| Crystal | Space group | Case | lab value | Theory | Mean atomic volume [Å³/atom] |
|---|---|---|---|---|---|
| SrRuH8 | I4mm | - | - | DFT (r2SCAN) | 9 |
| CaLa2Mg3Ag3As6 | P31m | - | - | DFT (r2SCAN) | 23 |
| ZrMnNi4 | F-43m | - | - | DFT (r2SCAN) | 13 |
| MgZnTe2 | I-42d | - | - | DFT (r2SCAN) | 31 |
| Sc5Zr11HgB30Bi | P3m1 | - | - | DFT (r2SCAN) | 11 |
| BaNi4O8 | R-3m | - | - | hybrid DFT (HSE06) | 14 |
| SrMg2N2 | C2/m | - | - | DFT (r2SCAN) | 14 |
| Sb4As2Te3 | P-3m1 | - | - | r2SCAN+D4 | 30 |
| Rb11Cu4Nb5Te20 | P1 | - | - | r2SCAN+rVV10 | 38 |
| LiGa2PN4 | I-4 | - | - | DFT (r2SCAN) | 10 |
| Ag5Au4Al | P4/m | - | - | DFT (r2SCAN) | 17 |
| MgCoGa2 | I4/mmm | - | - | DFT (r2SCAN) | 14 |
| InAlF4 | Cc | - | - | DFT (r2SCAN) | 14 |
| YAgThTe4 | P21/m | - | - | r2SCAN+D4 | 35 |
| SnO(SO4) | C2/c | - | - | hybrid DFT (HSE06) | 13 |
| ThPa3NbV4Si3O28 | P1 | - | - | DFT (r2SCAN) | 19 |
| Sc10C3O8 | P-1 | - | - | DFT (r2SCAN) | 12 |
| Ta12C7 | P31m | - | - | DFT (r2SCAN) | 13 |
| Ta3Mo8N18 | Amm2 | - | - | DFT (r2SCAN) | 11 |
| Ag2CuPO4 | P1 | - | - | DFT (r2SCAN) | 13 |
| NiAl2Te4 | R-3m | - | - | r2SCAN+rVV10 | 29 |
| CuSb | Pmma | - | - | DFT (r2SCAN) | 21 |
| HgPdO2 | P21/c | - | - | r2SCAN+rVV10 | 14 |
| Ga2AlGe3As3O18 | P312 | - | - | DFT (r2SCAN) | 9 |
| manganese monosilicide | Pm-3m | NSP calculation | MnSi (P213): volume 11.82 Å³/atom (diffraction) | DFT (r2SCAN) | 11 |
| ScHf8Sn3B12 | P-3m1 | - | - | DFT (r2SCAN) | 13 |
| NaCuAl2S4 | Pc | - | - | DFT (r2SCAN) | 21 |
| Ti4Nb4Pt9 | I4mm | - | - | DFT-PBEsol | 15 |
| CuTcO4 | P-43m | - | - | r2SCAN+U+rVV10 | 13 |
| Li2AlF5 | Cmcm | - | - | DFT (r2SCAN) | 11 |
| CoRuTe4 | P21/c | NSP calculation | - | DFT (r2SCAN) | 22 |
| KTaSiO5 | P-1 | NSP calculation | - | DFT (r2SCAN) | 13 |